Calculated properties

Ag4I3Cl in Pm-3m was studied in PBE, where its E$_{f}$ equals -0.31 eV per atom. Within r2SCAN+SOC, N1 O2 Sr1 Ta1 in Pmc2$_{1}$ is found to have a mean atomic volume of 13.2 Å3/atom. ordered W$_{0.5}$Mo$_{0.5}$O$_{3}$ in P42$_{1}$2 was studied in HSE06@PBE, where its theoretical bandgap energy equals 2.11 eV. O5 Ta1 V1 in Cmcm (P = 6 GPa) was studied in r2SCAN, where its mean atomic volume equals 14.7 Å3/atom. In experiments on O5 Ta1 V1 (Pnma) at ambient pressure, the volume is 16.19 Å³/atom (diffraction). Within revTPSS, Cu2NiPbS4 in I-4 (+0.8% uniaxial strain along [001]) is found to have a mean atomic volume of 19.7 Å3/atom. Within r2SCAN, Al1 Ga2 N6 Sc3 in Cm (P = 12 GPa) is found to have a distance from N to its farthest first-shell neighbor of 2.140 Å and a relative volume variation of -6.726 %. Mg3As2O8 in P21/c was studied in SevenNet-0 (machine-learned potential), where its mean atomic volume equals 13.9 Å3/atom. Within Stillinger-Weber (force field), ordered Hg$_{0.25}$Zn$_{0.75}$Te in P3m1 is found to have a c$_{44}$ of 15.73 GPa, a Hill-averaged Poisson ratio of 0.334, a polycrystalline longitudinal sound velocity of 3.416 km s⁻¹, a transverse wave speed c$_{T}$ in a polycrystalline solid of 1.707 km s⁻¹ and a Debye temperature derived from elastic moduli of 184.3 K. Al1 As1 B3 N3 in P3m1 was studied in GFN1-xTB (tight binding), where its compression modulus equals 71 GPa. Within PBE, LiPSe2 in Cc (+2.4% biaxial strain in the (100) plane) is found to have a CBM effective mass of 0.46 m_0. Within PET-OMat-S (machine-learned potential), Al2NP in R3m is found to have a compression modulus of 110 GPa. Within PBE, Ga3P2As in P3m1 is found to have an E$_{f}$ of -0.41 eV per atom. Al3 B5 N8 in Cm (-2% [100] uniaxial strain) was studied in GLLB-SC, where its CBM effective mass equals 0.43 m_0. Within r2SCAN, CdZn2S3 in P63mc is found to have an isotropic shear modulus μ (Hill approximation) of 26.49 GPa, an isotropic Young's modulus in the Voigt–Reuss–Hill (VRH) scheme of 70.58 GPa, a c$_{11}$ of 103.9 GPa, a c$_{12}$ of 52.43 GPa and a c$_{13}$ of 45.70 GPa. Within vdW-DF-cx, ordered Ba$_{0.5}$Sr$_{0.5}$ZrO$_{3}$ in Amm2 (biaxially strained by -1.5% in the (001) plane, cell otherwise fixed) is found to have a theoretical lowest direct band-gap energy E$_{dir}$ of 3.459 eV. Within PBEsol, ZnSiO$_{3}$ (zinc metasilicate) in Ibam (starting from the Ibam structure) is found to have an E$_{f}$ of -2.29 eV per atom. In the lab, ZnSiO3 (phase not stated) shows a formation enthalpy of -1260 kJ/mol (298 K). A sheet of SnSSe (-0.75% uniaxial strain in its plane, at right angles to a shortest lattice vector) was studied in PBE, where its theoretical lowest direct band-gap energy E$_{dir}$ equals 1.380 eV. Within PBEsol, As1 Ga4 N3 in P$\bar{4}$3m is found to have a mean atomic volume of 13.8 Å3/atom. Ga4P3Sb in Amm2 was studied in HSE06, where its theoretical lowest direct band-gap energy E$_{dir}$ equals 0.867 eV. cubic lead(II) titanate in Pm$\bar{3}$m (Pm-3m starting model) was studied in PBE (remark: doubtful: it includes the strain energy of another functional's geometry), where its E$_{f}$ equals -2.24 eV per atom. In experiments on PbTiO3 (P4mm), the formation enthalpy is -1191 kJ/mol (single crystal, 298 K, Knudsen effusion mass spectrometry with DSC heat capacities). Co1 Ir3 Sn4 in R3 (at the lattice parameters of CoNi$_{3}$Sn$_{4}$) was studied in RPBE, where its total DOS at the Fermi energy equals 0.171 states/eV per atom. Within r2SCAN, ordered In$_{0.125}$Ga$_{0.375}$Al$_{0.5}$N in Cm (under uniaxial strain of +1.5% in the [001] direction, other dimensions fixed) is found to have a CBM effective mass of 0.24 m_0. Within WC, Au1 Bi1 Br6 Cs2 in P4/mmm is found to have a mean atomic volume of 36.3 Å3/atom. Cd1 Mg1 Se3 Zn1 in P3m1 (at the lattice parameters of MgCdZnS$_{3}$) was studied in PBE, where its direction-averaged hole mass m$_{h}$ (harmonic mean) equals 0.331 m_0.